DFT results

Ba<sub>2</sub>CaNbO<sub>6</sub> (C2/m, no. 12) by PBEsol -> theoretical bandgap energy 0.00 eV
COS (R3m, no. 160) by HSE06+D3 -> lowest zone-center optical phonon frequency (negative if imaginary) 85.88 1/cm
In<sub>5</sub>GaN<sub>5</sub>As (Cm, no. 8), +2% biaxial strain in the (001) plane by HSE06 -> density of states N(E) averaged over approximately E<sub>F</sub> ± 0.4 eV 0.043 states/eV per atom
AlBiO3 (C2/m), -1% biaxial strain in the (001) plane by PET-OMat-S+D3(BJ) (machine-learned potential) -> atomic volume 12.0 A^3/atom
NaSnF<sub>2</sub>Br (P2<sub>1</sub>/m, no. 11), on the lattice of NaSnF2Cl by HSE06 -> theoretical bandgap energy 4.02 eV
ordered Mg<sub>0.4</sub>Hg<sub>0.4</sub>Zn<sub>0.2</sub>Te (I-4m2, no. 119), +1% biaxial strain in the (001) plane by r2SCAN -> lattice parameter along the a axis 4.602 Å, unit-cell edge length c 31.76 Å, crystallographic density D<sub>x</sub> 5.695 g cm⁻³, average nearest-neighbor distance ⟨d<sub>NN</sub>⟩ 2.779 Å, min. Te–1NN distance 2.707 Å, distance from Te to its farthest first-shell neighbor 2.849 Å
ordered In<sub>0.75</sub>Al<sub>0.25</sub>Sb (P2/m, no. 10) by PBEsol -> lattice parameter along the a axis 7.261 Å, b lattice parameter 4.198 Å, unit-cell edge length c 7.358 Å, crystallographic density D<sub>x</sub> 6.733 g cm⁻³, average nearest-neighbor distance ⟨d<sub>NN</sub>⟩ 2.918 Å, β angle of the conventional unit cell 109.3 degrees
Mg<sub>3</sub>Y<sub>3</sub>PtCu<sub>2</sub> (P-62m, no. 189), at 4 GPa by LDA -> atomic volume 19.2 A^3/atom
RhAg<sub>3</sub>Cu<sub>4</sub> (I4/mmm, no. 139) by PBEsol -> crystallographic density D<sub>x</sub> 10.38 g cm⁻³, average nearest-neighbor distance ⟨d<sub>NN</sub>⟩ 2.602 Å, lattice parameter along the a axis 4.036 Å, unit-cell edge length c 13.37 Å, average distance from the Ag site to its 12 nearest neighbors 2.705 Å
RbPbBi (P6<sub>3</sub>mc, no. 186), on the lattice of RbSnBi by HSE06 -> theoretical bandgap energy 0.30 eV
ordered KTa<sub>0.75</sub>Nb<sub>0.25</sub>O<sub>3</sub> (Im-3m, no. 229) by LDA (remark: doubtful) -> directional harmonic mean hole mass ⟨1/m<sub>h</sub>*⟩⁻¹ 1.450 m0
La4In5Te13 (Pbam) by PBEsol -> E<sub>form</sub> -0.85 eV/atom
HfH<sub>2</sub>S<sub>2</sub> (C2/m, no. 12), on the lattice of HfH2Se2 by r2SCAN (remark: doubtful) -> m<sub>e</sub>* 0.75 m0
ordered Ta<sub>0.5</sub>Nb<sub>0.5</sub>CoSi<sub>2</sub> (P-4m2, no. 115) by r2SCAN -> E<sub>form</sub> -0.20 eV/atom
Ga<sub>4</sub>AlN<sub>2</sub>As<sub>3</sub> (R3m, no. 160), at 10 GPa by PBEsol -> density of states N(E) averaged over approximately E<sub>F</sub> ± 0.2 eV 0.089 states/eV per atom
CoAl<sub>2</sub> (Fm-3m, no. 225) by LDA -> lowest zone-center optical phonon frequency (negative if imaginary) 287.1 1/cm
ordered KAuSe<sub>0.5</sub>S<sub>2.5</sub> (C2, no. 5) by HSE06 -> lattice parameter along the a axis 6.492 Å, b lattice parameter 12.39 Å, unit-cell edge length c 7.509 Å, crystallographic density D<sub>x</sub> 3.963 g cm⁻³, average nearest-neighbor distance ⟨d<sub>NN</sub>⟩ 2.390 Å, β angle of the conventional unit cell 99.23 degrees
ordered Ti<sub>5</sub>Ta<sub>0.5</sub>Nb<sub>0.5</sub> (C2/m, no. 12), +1.2% biaxial strain in the (001) plane by r2SCAN+rVV10 -> atomic volume 17.4 A^3/atom
SmYCo (Immm, no. 71), +0.5% biaxial strain in the (100) plane by PBEsol+DMFT -> maximum dynamically screened moment of a d shell in the paramagnetic state 0.165 Bohr magnetons, largest instantaneous d-shell magnetic moment 1.424 Bohr magnetons, ratio of the quasiparticle effective mass to the band mass 1.152
ScCrO4 (I41/amd), started as I41/amd by r2SCAN -> lattice parameter along the a axis 6.797 Å, unit-cell edge length c 6.093 Å, crystallographic density D<sub>x</sub> 3.798 g cm⁻³, average nearest-neighbor distance ⟨d<sub>NN</sub>⟩ 1.775 Å, minimum Cr–neighbor distance d<sub>min</sub> 1.702 Å
Co2Pt2NiAl (C2/m) by PET-OMat-S (machine-learned potential) -> E<sub>form</sub> -0.32 eV/atom
HgIn<sub>4</sub>As<sub>4</sub>S (R3m, no. 160) by PET-OMAD-S (machine-learned potential) -> E<sub>form</sub> -0.21 eV/atom
ScNbO<sub>4</sub> (C2/c, no. 15) by r2SCAN -> m<sub>e</sub>* 1.52 m0
YTaN2O (P3221) by HSEsol -> theoretical smallest valence-to-conduction band gap at the same k-point 2.889 eV [experiment: YTaN2O (alloy, Pnma): band gap 2.1 eV (diffuse reflectance)]